At the PET-MAD-S 1.6 (machine-learned potential) level, NbMoHf2N4 [P-6m2] shows a bulk modulus of 244 GPa. In the lab, TlI (Cmcm) shows a bulk modulus of 17.1 GPa. At the PBE level, rock-salt thallium(I) iodide shows a bulk modulus of 14 GPa. At the LDA level, ordered Ge0.5Si0.5SSe [C2] shows a bulk modulus of 26 GPa. According to SevenNet-0 (machine-learned potential), TiHf2Mg [Pmm2] has a bulk modulus of 87 GPa. In the lab, MoB2 (R-3m) shows a bulk modulus of 314 GPa (powder, synchrotron XRD in diamond anvil cell to 24.1 GPa). At the PBEsol level, MoB2 [P63/mmc] shows a bulk modulus of 315 GPa. As measured, NiAl (Pm-3m) has a bulk modulus of 158 GPa. According to PBE, beta-nickel monoaluminide has a bulk modulus of 159 GPa. At the SevenNet-0 (machine-learned potential) level, ordered SrHf0.5Zr0.5O3 [P4mm] shows a bulk modulus of 148 GPa. According to vdW-DF-C09, CdKCsSe2 [P-4m2] has a bulk modulus of 27 GPa. According to PBE, SnPbZr2O6 [P4/mmm] has a bulk modulus of 157 GPa. According to rVV10, PbSc2Te4 [R-3m] has a bulk modulus of 33 GPa. At the PET-OMat-S (machine-learned potential) level, Ga6N5As [Cm] shows a bulk modulus of 129 GPa. According to PBE, BaMg2P2 [P-3m1] has a bulk modulus of 51 GPa. Measurements on GaAs (zincblende, F-43m) find a bulk modulus of 77 GPa. At the GFN1-xTB (tight binding) level, B1 gallium arsenide shows a bulk modulus of 68 GPa. At the SevenNet-l3i5 (machine-learned potential) level, ZrNb2Sr3O9 [P-3m1] shows a bulk modulus of 165 GPa. At the rVV10 level, ordered AlTe0.25Se0.25S0.5 [P3m1] shows a bulk modulus of 32 GPa. Experimentally, Co (Fm-3m) has a bulk modulus of 182 GPa (300 K). According to PBE, β-cobalt has a bulk modulus of 222 GPa. In the lab, GaP (zincblende, F-43m) shows a bulk modulus of 88.7 GPa. At the optB88-vdW level, gallium phosphide [P6_3/mmc] shows a bulk modulus of 39 GPa. According to r2SCAN+D3(BJ)-ATM, ordered Sn0.25Si0.75O2 [Immm] has a bulk modulus of 277 GPa. According to PET-MAD-S 1.6 (machine-learned potential), CdZnTe2 [P-4m2] has a bulk modulus of 42 GPa. According to Stillinger-Weber (force field), HgZnS2 [P3m1] has a bulk modulus of 87 GPa. At the r2SCAN level, ordered Sn0.5Si0.5O2 [P-42_1m] shows a bulk modulus of 245 GPa. According to SevenNet-l3i5 (machine-learned potential), La2MgGeO6 [P4/mmm] has a bulk modulus of 163 GPa. When TiN (Fm-3m) is measured, the bulk modulus is 277 GPa. According to PBEsol, titanium nitride has a bulk modulus of 302 GPa. According to PET-MAD-S 1.6 (machine-learned potential), MoNb [Pm-3m] has a bulk modulus of 151 GPa.